DFT results

Formula	Space group	System	experimental value	Functional	Remark	Result
CdMnCr4Se8	#216	-	-	r2SCAN meta-GGA	-	magnetic moment per atom 1.21 μB per atom
VFeF6	#148	-	-	HSE12	without LO-TO splitting	maximum zone-center phonon frequency (no LO-TO splitting) 664 cm⁻¹
NaCrTiS4	#8	P = 2.5 GPa	-	r2SCAN meta-GGA	without LO-TO splitting	maximum zone-center phonon frequency (no LO-TO splitting) 401 cm⁻¹
ZrNbN2	Pmmn	-	-	PET-OMAD-S (machine-learned potential)	-	atomic volume 11.1 Å³ per atom
ordered Mo0.75W0.25	#225	-	-	r2SCAN meta-GGA	-	calculated band gap 0.00 eV
MoCuNi2	#139	using the MoPtNi2 cell parameters	-	r2SCAN meta-GGA	-	avg. NN distance rNN 2.622 Å; mean bond length between the Cu site and its 12 nearest neighbours 2.630 Å
Ru3Ir2Ag	P3m1	-	-	MACE-MPA-0 (machine-learned potential)	-	frequency of the lowest Γ-point optical mode (negative values denote imaginary frequencies) 53.32 cm⁻¹
Pd2In3	P-3m1	-1.6% biaxial strain in the (0001) plane	-	TM	-	atomic volume 19.3 Å³ per atom
CuAu-ordered Ga0.5Al0.5N	-	-	-	r2SCAN meta-GGA	doubtful: two programs disagree under PBEsol	κL along the c axis at 300 K 122.3 W/m·K
ZnCd5O6	#157	-	-	HSE06 hybrid DFT	-	atomic volume 15.5 Å³ per atom
Cd4SSeTe2	R3m	-	-	PET-OMat-S (machine-learned potential)	-	Hill shear modulus 14.68 GPa; Young's modulus (Voigt–Reuss–Hill average) 39.26 GPa; C11 63.48 GPa; C12 29.57 GPa; C13 26.61 GPa; C33 69.70 GPa
rock-salt hafnium nitride	-	-	bulk modulus 260 GPa	DFT (PBEsol)	-	K0 294 GPa
CaFe2Al3	#123	-	-	rev-vdW-DF2	-	magnetic moment per atom 0.18 μB per atom
ScNbCo4	#216	-	-	r2SCAN meta-GGA	-	N(E) within ~0.2 eV of EF 1.242 states/eV per atom
Li3PSe4	I-42m	-	-	MACE-MPA-0 (machine-learned potential)	-	atomic volume 24.2 Å³ per atom
MnPtCl6	#148	-	-	HSE06 hybrid DFT	-	theoretical density 4.252 g/cm3; avg. NN distance rNN 2.358 Å; cell length a 6.140 Å; unit-cell parameter c 16.61 Å; mean bond length between the Cl site and its 2 nearest neighbours 2.445 Å